## orthorhombic Rb2CuTaTe4 (No. 70)
hybrid DFT (HSE06) results
calculated VBM–CBM gap: 2.1 eV

## Bi4TeS5 (C2/m)
G0W0 with spin-orbit coupling results
calculated VBM–CBM gap: 0.4 eV

## CuInSnSe4 (I-4)
HSE06+D3 results
calculated VBM–CBM gap: 1.3 eV
observed: CuInSnSe4 (tetragonal): band gap 0.71 eV

## rhombohedral RbCd4As3 (No. 166)
DFT (r2SCAN) results
calculated VBM–CBM gap: 0.0 eV

## orthorhombic InAsSe (No. 55)
DD-RSH-CAM with spin-orbit coupling results
calculated VBM–CBM gap: 1.4 eV

## trigonal Sr2AlGe3 (No. 156)
DFT (r2SCAN) results
calculated VBM–CBM gap: 0.0 eV

## CaTa4O11 (P6322), start: r²SCAN
GW (G₀W₀@r2SCAN) results
calculated VBM–CBM gap: 5.5 eV
observed: band gap 4.4 eV (powder)

## monoclinic Cu2CdSnTe3S (No. 8)
hybrid DFT (HSE06) results
calculated VBM–CBM gap: 0.7 eV

## tetragonal YIn (No. 123), no spin
DFT (r2SCAN) results
calculated VBM–CBM gap: 0.0 eV

## Lu3AlO6 (R-3)
hybrid DFT (HSE06) results
calculated VBM–CBM gap: 6.1 eV

## Li3ScI6 (C2)
DD-r2SCANH with spin-orbit coupling results
calculated VBM–CBM gap: 3.8 eV

## cubic Ag3AsO4 (No. 218)
hybrid DFT (HSE06) results
calculated VBM–CBM gap: 1.2 eV
observed: band gap 1.55 eV (powder, diffuse reflectance)

## orthorhombic LiGeAsTe (No. 29)
DD-r2SCANH with spin-orbit coupling results
calculated VBM–CBM gap: 1.5 eV

## α-GeSe
hybrid DFT (HSE06) results
calculated VBM–CBM gap: 1.4 eV
observed: band gap 1.13 eV (single crystal, room-temperature absorption)

## Li2BaTa2O7 (I4/mmm)
hybrid DFT (HSE06) results
calculated VBM–CBM gap: 3.7 eV

## Ga2Se5 (C2/m)
hybrid DFT (HSE06) results
calculated VBM–CBM gap: 1.5 eV

## Ba2ThO4 (Pbam)
DD-r2SCANH with spin-orbit coupling results
calculated VBM–CBM gap: 5.3 eV

## rhombohedral CaGe(BO3)2 (No. 148)
hybrid DFT (HSE06) results
calculated VBM–CBM gap: 6.7 eV

## tetragonal BiGa2Se4 (No. 126), start: r²SCAN
GW (G₀W₀@r2SCAN) results
calculated VBM–CBM gap: 3.1 eV

## InGaAsP (R3m)
DD-RSH-CAM with spin-orbit coupling results
calculated VBM–CBM gap: 0.6 eV

## sinoite (Si2ON2), start: r²SCAN
GW (G₀W₀@r2SCAN) results
calculated VBM–CBM gap: 7.7 eV

## monoclinic BaIn2O4 (No. 14)
hybrid DFT (HSE06) results
calculated VBM–CBM gap: 2.7 eV
observed: band gap 2.8 eV (monoclinic, powder, diffuse reflectance)

## orthorhombic Hg2CdTe2Se (No. 44)
r2SCAN+rVV10 results
calculated VBM–CBM gap: 0.0 eV

## dehydroxylated pyrophyllite (Al2Si4O11) (No. 2)
hybrid DFT (HSE06) results
calculated VBM–CBM gap: 6.1 eV

## rhombohedral K5CuSb2 (No. 166)
hybrid DFT (HSE06) results
calculated VBM–CBM gap: 1.4 eV

## orthorhombic BaFeF5 (No. 19)
hybrid DFT (HSE06) results
calculated VBM–CBM gap: 5.1 eV

## triclinic Hg8Cd3RuTe12 (No. 1)
hybrid DFT (HSE06) results
calculated VBM–CBM gap: 0.0 eV

## orthorhombic CuMg14AlO16 (No. 47)
r2SCANh results
calculated VBM–CBM gap: 2.3 eV

## LaSiTe3 (R-3)
DFT (r2SCAN) results
calculated VBM–CBM gap: 1.5 eV

## orthorhombic CsTmSiS4 (No. 19), start: r²SCAN
GW (G₀W₀@r2SCAN) results
remark: 4f levels left out
calculated VBM–CBM gap: 4.9 eV

## monoclinic Mg3Se2S (No. 9)
DD-RSH-CAM with spin-orbit coupling results
calculated VBM–CBM gap: 4.7 eV

## Zn15OsO16 (P1)
DFT (r2SCAN) results
calculated VBM–CBM gap: 0.9 eV